{"compound": "In3P2As", "space_group": "Imm2, no. 44", "method": "PBE", "remark": "without LO-TO splitting", "highest Γ-point phonon frequency [cm⁻¹]": 309}
{"compound": "In3Al3P5As", "space_group": "P3m1, no. 156", "method": "MACE-MPA-0 (machine-learned potential)", "remark": "without LO-TO splitting", "highest Γ-point phonon frequency [cm⁻¹]": 420}
{"compound": "CsHgSb", "space_group": "P63/mmc, no. 194", "method": "PBE+D3(BJ)", "remark": "without LO-TO splitting", "highest Γ-point phonon frequency [cm⁻¹]": 146}
{"compound": "Ga2AlAs3", "space_group": "P3m1, no. 156", "method": "GFN1-xTB (tight binding)", "remark": "without LO-TO splitting", "highest Γ-point phonon frequency [cm⁻¹]": 328}
{"compound": "AlB2-type ZrB2", "system": "+3.6% axial strain in the [11-20] direction", "method": "PET-OMat-S (machine-learned potential)", "remark": "without LO-TO splitting", "highest Γ-point phonon frequency [cm⁻¹]": 727}
{"compound": "CsPbSnBr5", "space_group": "Fmmm", "method": "LDA", "remark": "without LO-TO splitting", "highest Γ-point phonon frequency [cm⁻¹]": 157}
{"compound": "cristobalite-type BAsO4", "method": "MACE-MPA-0 (machine-learned potential)", "remark": "without LO-TO splitting", "highest Γ-point phonon frequency [cm⁻¹]": 914}
{"compound": "ZrTi2", "space_group": "P6/mmm", "system": "+0.5% biaxial strain in the (0001) plane", "method": "PBEsol", "remark": "without LO-TO splitting", "highest Γ-point phonon frequency [cm⁻¹]": 190}
{"compound": "t-Te", "system": "+1.6% biaxial (0001) strain at constant perpendicular cell length", "method": "PET-MAD-S 1.6+D3(BJ) (machine-learned potential)", "remark": "without LO-TO splitting", "highest Γ-point phonon frequency [cm⁻¹]": 137, "lab value": "unstrained Te (crystalline tellurium (helical chains), P3121): highest zone-centre phonon = 144 cm⁻¹ (Raman spectroscopy)"}
{"compound": "CrReS4", "space_group": "P2/m, no. 10", "method": "PET-OMat-S (machine-learned potential)", "remark": "without LO-TO splitting", "highest Γ-point phonon frequency [cm⁻¹]": 423}
{"compound": "Ga3Al3Sb5P", "space_group": "P3m1, no. 156", "method": "PET-OMat-S (machine-learned potential)", "remark": "without LO-TO splitting", "highest Γ-point phonon frequency [cm⁻¹]": 403}
{"compound": "Ga2PAs", "space_group": "P3m1, no. 156", "method": "PBE", "remark": "without LO-TO splitting", "highest Γ-point phonon frequency [cm⁻¹]": 336}